RuMnO4 [Cmmm], Cl substituting for O (next to 1 Mn and 2 Ru), 25% Cl; DFT (PBEsol) (remark: doubtful); DOS near E_F (about ±0.4 eV): 0.489 states/eV per atom; spin polarization ratio near the Fermi energy: 21.07 %; total spin moment m_s of the cell: 1.967 Bohr magnetons; highest spin magnetic moment among all atomic sites: 2.808 Bohr magnetons
Sn3S2Se4 [Cm], atomically thin sheet, number of layers: 1; HSE06@PBE (remark: doubtful); ionization potential (IP): 6.42 eV
hexagonal Na3Sb [P63/mmc], (0001) surface, 9.5 Å film; HSE06@PBE; calculated E_g^dir: 1.126 eV [measured: Na3Sb (hexagonal, P63/mmc): band gap 1.1 eV (n-type photocathode)]
Sb2InP3 [P-6m2], (11-20) surface, 4.6 Å film; DFT (PBEsol); WF: 4.65 eV
ordered Cd0.4Zn0.6S [R3m]; Stillinger-Weber (force field); cell volume per atom: 21.7 A^3/atom
ordered AgIn0.5Ga0.5Te2 [I-4]; DFT (PBE) (remark: doubtful: it includes the strain energy of another functional's geometry); mixing enthalpy with respect to I-42d AgInTe2 and I-42d AgGaTe2: 1.304 meV per atom
InAl5Sb6 [C222], neutral Al vacancy (site 2 of 3), 24-atom host supercell, chemical potentials taken from the elemental phases; DFT (PBEsol); formation energy E_f: 2.41 eV
FePI [Pmn2_1], neutral Fe vacancy, 24-atom host supercell, chemical potentials taken from the elemental phases; DFT (PBEsol); formation energy E_f: 1.68 eV
Sc2Ni2Sn [P4/mbm]; r2SCAN meta-GGA; DOS near E_F (about ±0.2 eV): 0.645 states/eV per atom
MnP-type NiGe, (100) surface plane, 10.6 Å thick film; r2SCAN meta-GGA; surface energy: 1.96 J/m^2
HfZrTiSe6 [Cm], atomically thin sheet, number of layers: 1; DFT-LDA (remark: doubtful); DOS near E_F (about ±0.2 eV): 0.143 states/eV per atom
TlPb [R-3m], (11-20) surface, 6.9 Å film; DFT-LDA; WF: 4.05 eV
VSe [P63/mmc]; WC (remark: not the ground state); net magnetization: 1.03 Bohr magnetons per atom
K2Zn6O7 [P4_2/mnm]; r2SCAN meta-GGA; lattice parameter a: 10.85 angstrom; c: 3.326 angstrom; calculated density: 4.944 g cm⁻³; average nearest-neighbor distance: 2.039 angstrom; shortest interatomic distance: 1.867 angstrom
ordered Mg0.2Zn0.8S0.6Se0.4 [R3m]; PET-OMat-S+D3(BJ) (machine-learned potential); elastic stiffness constant C44: 21.98 GPa
SnSb2Te4, atomically thin sheet, with +1% equibiaxial strain applied in the sheet plane; PBE+D3(BJ); electron affinity χ: 4.38 eV
LaYNb2O8 [C2]; DFT (PBEsol); formation enthalpy: -3.24 eV/atom
InGa2As3 [Imm2], (100) surface, 6.1 Å film; r²SCAN+D3(BJ)-ATM; calculated E_g^dir: 1.081 eV
NaAlGe [P4/nmm], (100) surface, 8.3 Å film; DFT (PBEsol); WF: 3.26 eV
ordered PbHf0.5Ti0.5O3 [P4mm], neutral O vacancy (next to 1 Hf), 30-atom supercell; HSE06 hybrid DFT; calculated maximum bandgap in the neighbourhood of the Fermi energy: 1.657 eV; calculated energy gap between occupied and unoccupied states: 1.545 eV
FeCr2S4 [Fd-3m], neutral Fe-on-Cr antisite, 28-atom cell; HSEsol; total spin moment m_s of the cell: 8.002 Bohr magnetons; highest spin magnetic moment among all atomic sites: 3.332 Bohr magnetons
HfZrS3Te [P3m1]; DFT-LDA; formation enthalpy: -1.50 eV/atom
ordered Si0.5Ge2.5N4 [Pm], neutral Ge vacancy (site 2 of 5), 28-atom supercell; HSE03; calculated maximum bandgap in the neighbourhood of the Fermi energy: 1.510 eV; calculated energy gap between occupied and unoccupied states: 0.000 eV; total spin moment m_s of the cell: 3.999 Bohr magnetons; highest spin magnetic moment among all atomic sites: 0.792 Bohr magnetons
α-quartz GeO2 [P3_121]; PBE0@PBE; calculated E_g^dir: 5.902 eV [measured: band gap 6.6 eV (hexagonal, quartz type)]
InGaNAs [P3m1], (11-20) surface plane, 3.8 Å thick film; DFT (PBE); average nearest-neighbor distance: 2.051 angstrom; vertical distance between the film's topmost and bottommost nuclei: 2.982 angstrom; shortest interatomic distance: 1.848 angstrom
LaAu [Pm-3m], (110) surface plane, 5.3 Å thick film; DFT (PBEsol); average nearest-neighbor distance: 2.996 angstrom; vertical distance between the film's topmost and bottommost nuclei: 2.821 angstrom; shortest interatomic distance: 2.996 angstrom
ordered Ge0.5Si2.5N4 [R-3m], S substitutional on N (next to 4 Si), substitution level 1/16; DFT (PBEsol) (remark: doubtful); substitution energy: 4.12 eV
TiVO4 [I-4m2], (100) surface, 5.6 Å film; DFT (PBEsol); DOS near E_F (about ±0.2 eV): 0.327 states/eV per atom; spin polarization ratio near the Fermi energy: 81.74 %; highest spin magnetic moment among all atomic sites: 0.795 Bohr magnetons
Pt3PdGe2Si2 [Pm], neutral Ge-on-Pd antisite, 32-atom cell; optB88-vdW; DOS near E_F (about ±0.4 eV): 0.307 states/eV per atom
monoclinic ZrO2 [P2_1/c], (100) surface plane, 5.1 Å thick film; revPBE (remark: doubtful: it includes the strain energy of another functional's geometry); surface energy: 1.22 J/m^2 [measured: ZrO2 (monoclinic, P21/c): mean surface energy 2.9 J/m² (surface enthalpy, hydrated surface, averaged over facets, calorimetry on nanoparticles)]
tetragonal CsO2, (001) surface plane, 17.9 Å thick film; DFT (PBEsol); average nearest-neighbor distance: 1.854 angstrom; vertical distance between the film's topmost and bottommost nuclei: 15.54 angstrom; shortest interatomic distance: 1.339 angstrom
A7 P [R-3m]; rev-vdW-DF2; cell volume per atom: 16.1 A^3/atom [measured: P (Cmce): volume 19.03 Å³/atom (293 K, diffraction)]